DFT results

La<sub>3</sub>SnN<sub>2</sub> (No. 139) (pressure: 2 GPa) was studied in HSE, where its computed band gap equals 0.00 eV.

SrNiPdSi (No. 160) was studied in GGA-PBEsol, where its energy of formation equals -0.58 eV/atom.

Within r²SCAN, Pb<sub>4</sub>GaTaO<sub>8</sub> (No. 65) (pressure: 2 GPa) is found to have a volume of 14.2 Å³/atom.

Within GGA-PBEsol, Cu<sub>2</sub>CdSnSe<sub>3</sub>Te (No. 39) is found to have an energy relative to the Cm order of 0.860 meV/atom.

Nb<sub>3</sub>Ru<sub>5</sub>Ir<sub>4</sub> (No. 47) was studied in r²SCAN, where its energy of formation equals -0.42 eV/atom.

Within AM05, CoCu<sub>2</sub>In<sub>4</sub> (No. 166) (remark: doubtful: it includes the strain energy of another functional's geometry) is found to have an energy of formation of 0.21 eV/atom.

Sn<sub>3</sub>HfSSe<sub>7</sub> (No. 8) (uniaxial strain ∥ [010]: +1%, transverse dimensions constant) was studied in rVV10, where its energy relative to the unstrained cell equals 0.847 meV/atom and its uniaxial stress, positive in tension equals 1.008 GPa.

Within evGW0@r²SCAN, Ge<sub>3</sub>Cl<sub>8</sub> (No. 219) (pressure: 2 GPa) is found to have a computed smallest direct gap of 6.647 eV.

Within LDA, CV<sub>2</sub> (No. 164) (+1% biaxial strain parallel to (11-20)) is found to have a computed band gap of 0.00 eV. Measurements on unstrained VC0.5 (alloy, orthorhombic, Pbcn) find a band gap of 0 eV (a metal, no gap).

InAl2C (P63/mmc) was studied in optB88-vdW, where its computed band gap equals 0.00 eV.

La<sub>2</sub>Ni<sub>3</sub>Pd<sub>4</sub> (No. 69) (using the La<sub>2</sub>Pt<sub>3</sub>Pd<sub>4</sub> cell parameters) was studied in HSE, where its computed band gap equals 0.00 eV.

Within PET-OMat-S (machine-learned potential), CaPdGa (P21/c) (+3% biaxial strain in the (100) plane, other dimensions held) is found to have an energy relative to the unstrained cell of 12.22 meV/atom and a mean in-plane stress, positive in tension of 2.820 GPa.

Within GGA-PBEsol, InS (No. 58) (remark: doubtful: it relaxed to a cell whose proportions differ from the given one's by over 8%) is found to have a volume of 23.1 Å³/atom. In the lab, InS (Pnnm) shows a volume of 23.29 Å³/atom (diffraction).

Hf<sub>2</sub>CrNi (No. 123) was studied in r²SCAN, where its elastic constant C12 equals 86.39 GPa, its elastic constant C13 equals 101.4 GPa, its elastic constant C33 equals 182.6 GPa, its elastic constant C44 equals 66.91 GPa, its largest spin moment on one atom equals 2.127 μB and its Poisson's ratio (Hill average) equals 0.305.

Within LDA, Sc<sub>5</sub>Ga<sub>4</sub> (No. 12) is found to have a volume of 18.3 Å³/atom.

Within PET-OMat-S (machine-learned potential), SmTi<sub>2</sub>GaN (No. 123) (pressure: 3 GPa) is found to have a volume of 16.7 Å³/atom.

Fe<sub>6</sub>IrGa (No. 166) was studied in HSE12, where its net moment equals 2.40 μB/atom.

SrPb2As2 (P-3m1) was studied in PBE0, where its computed band gap equals 1.10 eV.

AgCu<sub>4</sub>NiSn<sub>2</sub> (No. 6) (+1% biaxial strain parallel to (010)) was studied in GGA-PBEsol, where its density of states within about 0.2 eV of the Fermi level equals 0.391 states/eV per atom, its energy relative to the unstrained cell equals 1.339 meV/atom and its mean in-plane stress, positive in tension equals 1.575 GPa.

Within r²SCAN, Fe5Co2Ni5 (C2/m) (+2.25% shear strain between [010] and [001]) is found to have a net moment of 1.79 μB/atom.

D03 Mn<sub>3</sub>Si was studied in GGA-PBEsol (remark: doubtful), where its orbital moment of the most magnetic element equals 0.011 μB.

ZrVFe3Co (R3m) was studied in GGA-PBEsol (remark: doubtful), where its density of states within about 0.4 eV of the Fermi level equals 1.277 states/eV per atom and its largest spin moment on one atom equals 1.333 μB.

Be<sub>2</sub>Si<sub>2</sub>SbAs<sub>3</sub> (No. 5) was studied in r²SCAN, where its energy of formation equals -0.19 eV/atom.

Mg<sub>3</sub>Au<sub>4</sub>Al (No. 139) was studied in GGA-PBEsol, where its energy of formation equals -0.56 eV/atom.